Simulation summary

compound	space group	system	functional	result	experiment
CoReSi	Imma, no. 74	-	r2SCAN meta-GGA	shear modulus G 186 GPa; Young's modulus E 468 GPa	-
Ba2BiLuO6	Fm-3m, no. 225	-	r2SCANh	net spin moment 0.00 μB/atom	-
CuGeInSe4	I-4, no. 82	-	HSE06+D3	calculated Eg^dir 1.85 eV; volumetric mass density 5.53 g/cm³; signed distance to the hull of all other phases (positive above) 11 meV/atom	-
AcO6TaTi	P-31c, no. 163	-	HSE06 hybrid DFT	enthalpy of formation -3.33 eV per atom	-
B2 CdY	-	-	r2SCAN meta-GGA	enthalpy of formation -0.40 eV per atom	-
Fe7Pt	Im-3m, no. 229	-	r2SCAN meta-GGA	calculated bandgap 0.00 eV	-
RbCdSb	Pnma	-	HSEsol	enthalpy of formation -0.44 eV per atom	-
scheelite-type sodium metaperiodate	-	compare: mixture	RPBE against the same mixture	RPBE reaction energy for formation from the competing phases 145 meV/atom	-
IrBi2	Pnma	-	r2SCAN meta-GGA	net spin moment 0.00 μB/atom	-
NNd3Tl	Pm-3m, no. 221	-	GGA-PBE	enthalpy of formation -0.80 eV per atom	-
Ca5Mn2O8	Immm	-	r2SCAN+U	cell volume per atom 13.3 Å³/atom	-
TlSe-type thallium indium sulfide	I4/mcm, no. 140	-	r2SCAN meta-GGA	calculated bandgap 1.25 eV	TlInS2 (monoclinic layered, C2/c): band gap = 2.23 eV (300 K, optical measurements)
K3Ni4O8Rb	Cmm2, no. 35	-	r2SCAN meta-GGA	net spin moment 0.00 μB/atom	-
SnBr2 (tin dibromide)	Pmn21, no. 31	-	r2SCAN meta-GGA	net spin moment 0.00 μB/atom	-
BaKSb	P63/mmc, no. 194	start: r²SCAN	G0W0 from r2SCAN	smallest vertical quasi-particle gap at the G₀W₀ level with an r²SCAN reference 1.36 eV; difference between the direct and fundamental band gaps (G0W0 from r2SCAN) 0.19 eV	-
base-centered orthorhombic (BCO) titanium nickelide	-	-	GGA-PBE	cell volume per atom 13.8 Å³/atom	TiNi (P21/m): volume = 13.64 Å³/atom (diffraction)